DFT results

KLi2Sb (potassium lithium antimonide) in No. 166
functional: GGA-PBEsol
elastic constant C13: 2.27 GPa
elastic constant C33: 21.55 GPa
elastic constant C44: 7.19 GPa
Poisson's ratio (Hill average): 0.179
longitudinal speed of sound in a polycrystal: 3.701 km/s
transverse speed of sound in a polycrystal: 2.314 km/s

SnSiSe3 in P21/c
functional: r2SCAN+rVV10
volume: 28 Å³ per atom

intermetallic YCu in No. 194
functional: r2SCAN meta-GGA
volume: 22 Å³ per atom

RbCs3As4H4 in No. 1, at 2 GPa
functional: GGA-PBEsol
volume: 23 Å³ per atom

MgRbAsBr6 in No. 149
functional: PET-OMat-S (machine-learned potential)
energy of formation: -1.2 eV per atom

intermetallic LiNbOsPb in No. 216, on the lattice of LiNbOsSn
functional: r2SCAN meta-GGA
mean distance to the nearest neighbour: 2.741 Å
mean distance from the Pb site to its 8 nearest neighbours: 2.741 Å

intermetallic ScPt3Al2 in No. 123
functional: r2SCAN meta-GGA
energy of formation: -1.1 eV per atom

Sc6InN7 in Immm
functional: r2SCAN meta-GGA
theoretical band gap: 0.8 eV

Sr2PbO4 in I4/mmm
functional: RS-DDH
theoretical smallest direct gap: 3.729 eV
measured: Sr2PbO4 (orthorhombic Pbam): band gap = 1.75 eV (powder, 300 K, UV-Vis diffuse reflectance)

ZnVGe (zinc vanadium germanide) in No. 129
functional: GGA-PBEsol
energy of formation: -0.2 eV per atom

Zn2Cd4Se3STe2 in No. 5
functional: r2SCAN meta-GGA
mean electron mass: 0.10 electron masses

SrMgPt2Si2 (strontium magnesium platinum silicide) in No. 164
functional: GGA-PBEsol
elastic constant C33: 119.5 GPa
elastic constant C44: 34.03 GPa
Drude plasma energy (mean over directions): 5.530 eV
Drude plasma energy (in the basal plane): 6.649 eV
Drude plasma energy (along c): 1.827 eV
resistivity times mean free path, ρλ (mean over directions): 13.20 10⁻¹⁶ Ω m²

CdZnMgGe3As6 in No. 1
functional: r2SCAN meta-GGA
density of states within about 0.4 eV of the Fermi level: 0.125 states/eV per atom
highest zone-centre vibration of the computed cell: 319.9 cm⁻¹
energy of mixing from MgZn2Ge3As6 and MgCd2Ge3As6 in the C2 structure: 4.243 meV/atom

Ca6SiGeO2 in Imm2
functional: vdW-DF3-opt1
energy of mixing from Ca3SiO and Ca3GeO in the Imma structure: 0.111 meV/atom

Al6PAs5 in P-4m2
functional: r2SCAN meta-GGA
remark: without LO-TO splitting
top optical phonon: 441 cm⁻¹

aluminum nitride (AlN) in No. 160, at 5 GPa
functional: r2SCAN meta-GGA
lattice constant a: 3.071 Å
lattice constant c: 37.36 Å
density: 3.346 g/cm³
mean distance to the nearest neighbour: 1.875 Å
shortest distance from N to its first shell of neighbours: 1.873 Å
longest distance from N to its first shell of neighbours: 1.884 Å
measured: AlN (hexagonal, P63mc) at ambient pressure: density = 3.26 g/cm³ (theoretical)